Task: estimate the r2SCAN result for LiCa3YMg3SeS7 in Pm.
Answer: shallow-donor binding energy in the hydrogenic effective-mass approximation 215.9 meV, a$_B$* of a hydrogen-like donor 3.8 Å and static dielectric constant for point-charge screening 9.2

Task: estimate the r2SCAN result for the (110) surface of CuZn7Ta16O48 in C2/m.
Answer: γ$_{surf}$ 1.1 J m-2

Q: What does r²SCAN+rVV10 give for Cs2Cd2AsBr3 in P-4m2?
A: The net spin moment is 0.0 Bohr magnetons per atom.

Task: estimate the r²SCAN+rVV10 result for InO$_5$PZn in C2/c, monoclinic.
Answer: rigidity modulus 59 GPa and Young's modulus 156 GPa

Q: What does r2SCAN give for C$_4$Hf$_3$U in I-43m, cubic?
A: The V/N is 13 A^3/atom.

Q: What does r²SCAN+rVV10 give for trithiazyl trifluoride (N$_3$S$_3$F$_3$) in R-3, rhombohedral?
A: The mass density is 2.42 g/cm3, the energy relative to competing phases is 392 meV per atom and the E$_{coh}$ per atom is 3.31 eV per atom.
As measured, N3S3F3 (P-421c) has a density of 2.326 g/cm³.

Q: What does r²SCAN+rVV10 give for BeN$_2$W in P6$_3$mc, hexagonal?
A: The mass density is 10.38 g/cm3, the energy relative to competing phases is -101 meV per atom and the E$_{coh}$ per atom is 6.43 eV per atom.

Task: estimate the r²SCAN+rVV10 result for gallium nitride (GaN) in P4/nmm, tetragonal.
Answer: E$_f$ 0.1 eV per atom
As measured, GaN (P63mc) has a formation enthalpy of -130 kJ/mol (a quantity whose measured values have been debated).

Q: What does r²SCAN, against HSE06's band edges give for Ge on As's site in ZrAs2O5 in C2/c?
A: The donor ionisation energy (E$_C$ − E$_D$) is 2.37 eV, the E$_A$ − E$_V$ is 2.04 eV and the deepest defect level measured from the nearest band edge is 2.04 eV.

Q: What does r2SCAN give for NbTcTi in P3m1, trigonal?
A: The bulk modulus is 190 GPa.

Task: estimate the r2SCAN result for dimolybdenum phosphide (Mo$_2$P) in Pnma, orthorhombic.
Answer: rigidity modulus 112 GPa and Young's modulus 291 GPa

Task: estimate the r²SCAN+rVV10 result for the (20-1) surface plane of tantalum triselenide (TaSe$_3$) in P2$_1$/m, monoclinic.
Answer: E$_{vac}$ − E$_F$ 5.3 eV

Q: What does r2SCAN give for FeScSi$_7$Y$_{23}$ in P1, triclinic?
A: The maximum local magnetic moment is 2.39 μ_B, the saturation magnetisation μ_0M_s is 0.10 T, the modulus of the electron spin polarization P(E$_F$) is 23 % and the lowest energy among non-FM spin configurations, referenced to FM is 44 meV per magnetic atom.

Q: What does r²SCAN+rVV10 give for ordered GeSe$_{0.5}$S$_{1.5}$ in P4$_2$/nmc, tetragonal?
A: The rigidity modulus is 12 GPa and the Young's modulus is 30 GPa.

Q: What does r2SCAN give for AsSe$_2$SiZr$_2$ in P-4m2, tetragonal?
A: The bulk modulus is 95 GPa.

Task: estimate the r2SCAN result for AcBO$_3$ in P2$_1$/m, monoclinic.
Answer: mass density 6.78 g/cm3, energy relative to competing phases 16 meV per atom and E$_{coh}$ per atom 7.00 eV per atom

Q: What does r2SCAN give for Ir$_3$O$_{14}$TaY$_4$ in R-3m, rhombohedral?
A: The mass density is 8.36 g/cm3, the energy relative to competing phases is 34 meV per atom and the E$_{coh}$ per atom is 6.52 eV per atom.

Task: estimate the r2SCAN result for FeNiPt in Pnma, orthorhombic.
Answer: mass density 13.38 g/cm3, energy relative to competing phases 47 meV per atom, E$_{coh}$ per atom 5.23 eV per atom and density of states at the Fermi level 0.56 per eV per atom

Q: What does r2SCAN give for Cr4ZrN5 in I4/m?
A: The net spin moment is 0.0 Bohr magnetons per atom.

Task: estimate the r2SCAN result for Al$_4$C$_4$Si in I-42m, tetragonal.
Answer: V/N 12 A^3/atom
Measurements on Al4C4Si (P63mc) find a volume of 11.20 Å³/atom (298 K, diffraction).

Q: What does r2SCAN give for the (11-20) surface of GaTe in R3m?
A: The γ$_{surf}$ is 0.6 J m-2.

Q: What does r2SCAN give for Y3Bi(CN2)6 in R3?
A: The ECS flatness is 1.

Q: What does r2SCAN give for AsO$_{24}$Sn$_7$Sr$_8$(201) surface in P1, triclinic?
A: The γ$_{surf}$ is 1.3 J m-2.

Task: estimate the r2SCAN result for AlReSi in P4/nmm, tetragonal.
Answer: rigidity modulus 182 GPa and Young's modulus 430 GPa